Relaxed structures from a DFT study of CdTe (F-43m) with Sb on 1.56% of the Te sites (2.3×10²⁰ cm⁻³); periodic array of neutral dopants, at the undoped r2SCAN+rVV10 lattice

They can include metastable forms, forms that only their symmetry keeps from distorting, and reference structures, such as a clean host or a free molecule. Many lattices were held, and may come from another functional.

A doped cell (64 Cd, 1 Sb and 63 Te atoms), relaxed in r2SCAN on the undoped crystal's lattice:
128
Lattice="0 13.0339 13.0339 13.0339 0 13.0339 13.0339 13.0339 0" pbc="T T T"
Cd 6.516 6.516 -0.001
Cd 9.777 9.777 -0.001
Te 1.629 1.629 1.621
Te 4.885 4.885 1.626
Te 8.146 8.146 1.629
Te 11.407 11.407 1.626
Cd 3.256 0.002 3.255
Cd 0.002 3.256 3.255
Cd 6.517 3.262 3.258
Cd 3.262 6.517 3.258
Cd 9.777 6.516 3.26
Cd 6.516 9.777 3.26
Cd 13.03 9.775 3.258
Cd 9.775 13.03 3.258
Te 4.889 1.629 4.887
Te 1.629 4.889 4.887
Te 8.149 4.885 4.89
Te 4.885 8.149 4.89
Te 11.407 8.143 4.89
Te 8.143 11.407 4.89
Te 14.664 11.404 4.887
Te 11.404 14.664 4.887
Cd 6.52 0.002 6.519
Cd 3.259 3.259 6.516
Cd 0.002 6.52 6.519
Cd 6.517 6.517 6.513
Cd 9.775 9.775 6.513
Cd 16.29 9.772 6.519
Cd 13.033 13.033 6.516
Cd 9.772 16.29 6.519
Te 8.154 1.629 8.146
Te 4.889 4.889 8.147
Te 8.146 8.146 8.143
Te 14.663 8.138 8.146
Te 1.629 8.154 8.146
Te 11.404 11.404 8.147
Te 17.923 11.404 8.146
Te 8.138 14.663 8.146
Te 14.663 14.663 8.146
Te 11.404 17.923 8.146
Te 11.403 4.889 8.157
Te 4.889 11.403 8.157
Cd 6.52 3.256 9.773
Cd 3.256 6.52 9.773
Cd 9.775 6.518 9.773
Cd 6.518 9.775 9.773
Cd 13.036 9.772 9.773
Cd 19.551 9.775 9.779
Cd 9.772 13.036 9.773
Cd 16.293 13.033 9.776
Cd 13.033 16.293 9.776
Cd 9.775 19.551 9.779
Te 11.403 1.64 11.406
Te 8.146 4.889 11.405
Te 14.652 4.889 11.406
Te 4.889 8.146 11.405
Te 11.404 8.146 11.405
Te 17.919 8.143 11.402
Te 1.64 11.403 11.406
Te 8.146 11.404 11.405
Te 14.663 11.404 11.406
Te 21.183 11.407 11.402
Te 4.889 14.652 11.406
Te 11.404 14.663 11.406
Te 17.923 14.664 11.406
Te 8.143 17.919 11.402
Te 14.664 17.923 11.406
Te 11.407 21.183 11.402
Cd 6.516 6.516 13.033
Cd 13.036 6.518 13.035
Cd 9.776 9.776 13.033
Cd 16.296 9.775 13.034
Cd 6.518 13.036 13.035
Cd 13.036 13.036 13.037
Cd 19.551 13.03 13.034
Cd 9.775 16.296 13.034
Cd 16.29 16.29 13.037
Cd 22.808 16.29 13.035
Cd 13.03 19.551 13.034
Cd 16.29 22.808 13.035
Te 11.404 4.889 14.663
Te 8.146 8.146 14.663
Te 14.666 8.146 14.663
Te 4.889 11.404 14.663
Te 11.404 11.404 14.663
Te 17.919 11.407 14.666
Te 8.146 14.666 14.663
Te 14.663 14.663 14.671
Te 21.18 14.66 14.663
Te 11.407 17.919 14.666
Te 17.922 17.922 14.663
Te 14.66 21.18 14.663
Cd 9.776 6.516 16.293
Cd 6.516 9.776 16.293
Cd 13.036 9.775 16.291
Cd 9.775 13.036 16.291
Cd 16.293 13.034 16.308
Cd 13.034 16.293 16.308
Cd 19.552 16.29 16.291
Cd 16.29 19.552 16.291
Te 11.404 8.146 17.921
Te 8.146 11.404 17.921
Te 14.652 11.403 17.92
Te 11.403 14.652 17.92
Te 17.923 14.674 17.92
Te 14.674 17.923 17.92
Te 21.18 17.922 17.921
Te 17.922 21.18 17.921
Cd 16.293 9.791 19.551
Cd 19.536 13.034 19.551
Cd 13.078 13.078 19.595
Cd 16.248 16.248 19.595
Cd 9.791 16.293 19.551
Cd 13.034 19.536 19.551
Cd 19.552 19.552 19.553
Cd 22.808 22.808 19.553
Te 11.403 11.403 21.169
Sb 14.663 14.663 21.18
Te 17.923 17.923 21.169
Te 21.18 21.18 21.183
Cd 13.034 9.791 22.809
Cd 9.791 13.034 22.809
Cd 16.248 13.078 22.765
Cd 13.078 16.248 22.765
Cd 19.536 16.293 22.809
Cd 16.293 19.536 22.809
Cd 13.034 13.034 26.053
Cd 16.293 16.293 26.053
